Crystal  Symmetry  System  Method  Result  measured
triclinic MgNi3O6 (magnesium nickel oxide)  P-1, no. 2  (2-10) surface  r2SCAN  surface energy 1.31 J/m²  -
monoclinic yttrium niobate  -  -  r2SCAN  theoretical bandgap 4.14 eV  band gap = 4.55 eV (monoclinic fergusonite, powder, UV-vis diffuse reflectance)
triclinic Ag2W2O7 (silver ditungstate)  P-1, no. 2  temperature: 300  Boltzmann equation in PET-MAD, on a structure that the potential relaxed and DFT didn't  direction-averaged lattice thermal conductivity at room temperature from the phonon BTE with a machine-learning interatomic potential 1.01 W/mK; κ_ph at room temperature along the most thermally conductive direction, from the BTE using a machine learning potential (MLP) 1.29 W/mK; min. principal κ_L (300 K, BTE, MLIP) 0.75 W/mK; κ_L anisotropy (max/min) at room temperature from the phonon BTE with an ML potential 1.71; average isotopically pure lattice thermal conductivity at room temperature (BTE, machine-learning potential) 1.01 W/mK; phonon ⟨Γ/ω⟩ at room temperature (MLIP, BTE) 5.10 %  -
1T'-molybdenum ditelluride  -  -  r2SCAN+rVV10  ρ_calc 7.46 g/cm^3; energy relative to competing phases 15 meV/atom; cohesive energy of the solid 3.96 eV per atom; total DOS at the Fermi energy 0.21 per eV per atom  density = 7.67 g/cm³ (β, monoclinic); MoTe2 (P63/mmc): cohesive energy = 4.05 eV per atom (heats of formation)
tetragonal AgIn2SbTe2  I-4m2, no. 119  temperature: 100  HSE06  lattice thermal conductivity along the c axis at 100 K (BTE, HSE06) 8.23 W/mK  -
monoclinic Ba3V4O13 (barium vanadium oxide)  C2/c, no. 15  -  PBEsol  modulus of elasticity in shear 15 GPa; E-modulus 41 GPa  -
Li2TiF6  P42/mnm  -  HSE06, on the structure from r2SCAN0, of the electrons alone, at long wavelengths  n (HSE06) 1.509; birefringence at the HSE06 level 0.020  -
tetragonal Li2MgGeTe4  I-42m, no. 121  -  HSE06  theoretical lowest direct bandgap 1.84 eV; theoretical band-gap energy (incl. SOC) 1.43 eV; ρ_calc 4.18 g/cm^3; energy relative to competing phases 13 meV/atom  -
Zn4TeS3  R3m  -  a calculation of effective masses (r2SCAN on HSE06's structure, without spin-orbit coupling)  electron density-of-states effective mass 0.18 m_0; hole DOS mass 1.83 m_0; average hole effective mass 0.61 m_0; smallest vertical gap to the next band up among states near the conduction band edge 0.89 eV; electron effective mass in the lightest direction 0.18 m_0; effective electron mass m_n* in the direction of largest mass 0.19 m_0  -
cubic Sc3SbTe3  Pm-3m, no. 221  temperature: 300  Boltzmann equation in r2SCAN+rVV10  mean ratio of phonon line width to phonon frequency at room temperature (DFT-BTE, r2SCAN) 1.24 %; r2SCAN BTE coherent share of κ_lat at room temperature 2.68 %  -
Te2Se3Br  P-1  -  HSE06  theoretical lowest direct bandgap 1.39 eV  -
tetragonal TiIn intermetallic  P4/mmm, no. 123  -  r2SCAN  modulus of elasticity in shear 57 GPa; E-modulus 143 GPa  -
ε-iron carbide  -  (11-22) surface  r2SCAN  workfunction 4.34 eV  -
monoclinic ZrTe4 (zirconium telluride)  P21/m, no. 11  -  HSE06 with spin-orbit coupling  E_g (HSE06+SOC) 0.35 eV; signed inversion gap at the HSE06 level (positive if normal, negative if inverted) 0.43 eV; topological energy gap from the HSE06 hybrid functional 0.00 eV  -
trigonal LuCuS2 (lutetium copper sulfide)  P3m1, no. 156  -  HSE06+D3  magnetization M 0.00 μB/atom  -
monoclinic Tl2Ni3F8 (thallium nickel fluoride)  C2/m, no. 12  -  r2SCAN+U  volume 16.0 A^3/atom  -